optB88-vdW run on tetragonal intermetallic MgScTi (P4/nmm, tetragonal), on the lattice of MgScZr finished: near-Fermi-level density of states (DOS, window half-width ≈ 0.2 eV) = 1.464 states/eV per atom
HSE06 hybrid DFT run on tetragonal intermetallic YTa₂Rh₃ (P4/mmm, tetragonal) finished: near-Fermi-level density of states (DOS, window half-width ≈ 0.2 eV) = 0.633 states/eV per atom
r2SCAN+SOC run on orthorhombic intermetallic CaLaNiCu (Amm2, orthorhombic), -1.5% uniaxial strain along [001] finished: near-Fermi-level density of states (DOS, window half-width ≈ 0.2 eV) = 0.720 states/eV per atom, Fermi velocity averaged over the Fermi surface = 3.536 10⁵ m/s
SCAN run on PdNiIn2 (Fm-3m) finished: near-Fermi-level density of states (DOS, window half-width ≈ 0.2 eV) = 0.387 states/eV per atom, Fermi velocity averaged over the Fermi surface = 9.045 10⁵ m/s
DFT-LDA run on orthorhombic Si₂Ge₃C (Imm2, orthorhombic), at 20 GPa finished: near-Fermi-level density of states (DOS, window half-width ≈ 0.2 eV) = 0.060 states/eV per atom
rVV10 run on trigonal Ti₄CSb₂P (P3̄m1, trigonal) finished: near-Fermi-level density of states (DOS, window half-width ≈ 0.2 eV) = 0.711 states/eV per atom
HISS run on orthorhombic intermetallic PdPt₅Ag₂ (Immm, orthorhombic), +0.8% uniaxial strain along [001] finished: near-Fermi-level density of states (DOS, window half-width ≈ 0.2 eV) = 0.594 states/eV per atom, ΔE vs. the undeformed cell = 0.390 meV per atom, σ (uniaxial, tension positive) = 1.201 GPa
DFT (PBEsol) run on RuO2 (P42/mnm), +1.5% uniaxial strain along [100] finished: near-Fermi-level density of states (DOS, window half-width ≈ 0.2 eV) = 0.588 states/eV per atom, orientationally averaged unscreened plasma frequency = 3.641 eV, ρ × λ (directional average) = 11.65 10⁻¹⁶ Ω m², ΔE vs. the undeformed cell = 0.625 meV per atom, σ (uniaxial, tension positive) = 1.339 GPa; vs expt.: unstrained RuO2 (P42/mnm): plasma energy 5.22 eV (Drude term of Drude-Lorentz fit, bulk)
DFT-LDA run on rhombohedral intermetallic PtNi (R3̄m, rhombohedral), +1% biaxial strain in the (11-20) plane, other dimensions held finished: near-Fermi-level density of states (DOS, window half-width ≈ 0.2 eV) = 1.676 states/eV per atom, Fermi velocity averaged over the Fermi surface = 3.065 10⁵ m/s, degree of spin polarisation around EF = -62.29 %, largest on-site spin moment = 0.752 Bohr magnetons, ΔE vs. the undeformed cell = 4.925 meV per atom, mean biaxial stress (tension positive) = 5.714 GPa; vs expt.: unstrained Ni0.5Pt0.5 (alloy, Fm-3m): ordered moment 0.28 μB (for Ni, magnetic diffuse neutron scattering)
DFT-LDA run on trigonal InB₂P₂Sb (P3m1, trigonal), on the lattice of GaB2P2Sb finished: near-Fermi-level density of states (DOS, window half-width ≈ 0.2 eV) = 0.167 states/eV per atom
DFT (PBEsol) run on tetragonal intermetallic TiV₃Ru₄ (P4/mmm, tetragonal) finished: near-Fermi-level density of states (DOS, window half-width ≈ 0.2 eV) = 1.315 states/eV per atom, shear modulus (VRH average) = 101.8 GPa, E_VRH = 270.7 GPa, second-order elastic constant C11 = 402.2 GPa, second-order elastic constant C12 = 191.2 GPa, second-order elastic constant C13 = 200.9 GPa
PBEsol+SOC run on cubic zirconium palladium boride (ZrPd₃B) (Pm3̄m, cubic) finished: near-Fermi-level density of states (DOS, window half-width ≈ 0.2 eV) = 0.947 states/eV per atom